Computed values

1. diamond-cubic Ge in Fd-3m: DFT-HSE06 theoretical energy gap 0.8 eV
2. Sc3Co in Cmcm: DFT-PBEsol ρ 4.13 g/cm³, DOS(E_F) 1.30 per eV per atom
3. GeS2 in C2/m: DFT-PBE formation energy from the elements -0.2 eV/atom [lab value: GeS2 (P21/c): formation enthalpy -125 kJ/mol (at 298 K, by fluorine bomb calorimetry)]
4. Na2CdO2 in Cc: DFT-r2SCAN ρ 4.28 g/cm³, energy relative to competing phases 17 meV per atom, E_coh per atom 3.11 eV/atom
5. LuAu2Al in Fm-3m: DFT-r2SCAN average volume per atom 19 Å^3/atom
6. Lu2Pt2In in P4/mbm: DFT-r2SCAN average volume per atom 21 Å^3/atom
7. Pd7Se2 in P21/c: DFT-PBE ρ 10.31 g/cm³, energy relative to competing phases 14 meV per atom, E_coh per atom 3.63 eV/atom, DOS(E_F) 0.54 per eV per atom
8. CmHBr2 in P63/mmc: r²SCAN+rVV10 average volume per atom 23 Å^3/atom
9. NiBe2Ge in I4/mmm: DFT-r2SCAN formation energy from the elements 0.1 eV/atom
10. Gd2Mg8Bi7 in R-3m: DFT-PBE theoretical energy gap 0.0 eV
11. BaPa2O6 in P-3m1: an optimally tuned hybrid with spin-orbit coupling theoretical energy gap 5.2 eV
12. KMo2F7 in C2: DFT-HSE06 theoretical minimum vertical gap between the valence and conduction bands 4.00 eV
13. AgAuBr2Cl2 in C2/c: rev-vdW-DF2 formation energy from the elements -0.4 eV/atom
14. ordered LiSn0.5Si0.5S2 in I-42m: r²SCAN+rVV10 theoretical energy gap 2.1 eV
15. rutile-type CoF2, element: Co: PBEsol+U+V (U and V by linear response) maximum local magnetic moment (PBEsol+U+V) 2.62 Bohr magnetons
16. TlLuZr3S8 in Cm: r²SCAN+rVV10 net magnetization 0.0 μB per atom